First-principles data

When a neutral Al-on-Ga antisite in GaAlO3 [R3c] (40-atom cell, from the pure elements) is calculated with r²SCAN+rVV10 (remark: doubtful: it includes the strain energy of another functional's geometry), the formation enthalpy is -3.04 eV. When BaB<sub>2</sub>S<sub>4</sub> [Cc] is calculated with HSE06@PBE, the computed largest energy gap near the Fermi level is 3.627 eV and the computed E<sub>LUMO</sub> − E<sub>HOMO</sub> is 3.627 eV. We ran HSE06 hybrid DFT on Sn<sub>3</sub>Si<sub>5</sub> [P-43m] and found that its computed E<sub>gap</sub> is 0.92 eV. We ran DFT (PBE) on neutral antisite Ru on the Pt sublattice (Ru<sub>Pt</sub>) in PtRu<sub>2</sub> [Immm] (Pt-rich environment, 27 atoms per supercell) and found that its formation enthalpy is 0.21 eV. As measured, SnBaO3 (Pm-3m) has a bulk modulus of 178 GPa (cubic perovskite, powder, high-pressure x-ray diffraction). We ran optB88-vdW on cubic perovskite SnBaO<sub>3</sub> (remark: doubtful) and found that its bulk modulus B<sub>0</sub> is 144 GPa. When B2 MnV is calculated with LDA (VWN), the electronic DOS in a window of about ±0.2 eV centered on the Fermi energy is 0.359 states/eV per atom and the mean Fermi speed is 5.300 10⁵ m/s. We ran DFT (PBE) on L12 LaPb3 [Pm-3m] (remark: doubtful: the average over energy may be far from the value at the Fermi level itself, and can even change the other way) and found that its electronic DOS in a window of about ±0.4 eV centered on the Fermi energy is 0.641 states/eV per atom. When a (10-10)-oriented surface of AlN (16.2 Å thick film) is calculated with DFT (PBEsol), the mean NN distance is 1.857 Å, the slab thickness between the outermost nuclei is 14.29 Å and the minimum interatomic distance is 1.768 Å. We ran PBE+D3(BJ) on Ga2TeSe [P3m1] and found that its bulk modulus B<sub>0</sub> is 29 GPa. When a sheet of VTaTe4 [P2/m] (2 layers) is calculated with PBE+D3(BJ), the mean NN distance is 2.720 Å, the vertical height h between the lowest and highest atoms is 10.16 Å and the average interlayer distance d is 6.558 Å. We ran DFT (PBE) on the (010) surface of Na2Au2PbGe [Cm] (6.9 Å film) and found that its E<sub>surf</sub> is 0.49 J/m2. We ran DFT-LDA on a neutral Ti vacancy (V<sub>Ti</sub>) in TiHfSe<sub>4</sub> [P-3m1] (cell size N<sub>atoms</sub> = 24) and found that its electronic DOS in a window of about ±0.4 eV centered on the Fermi energy is 0.384 states/eV per atom.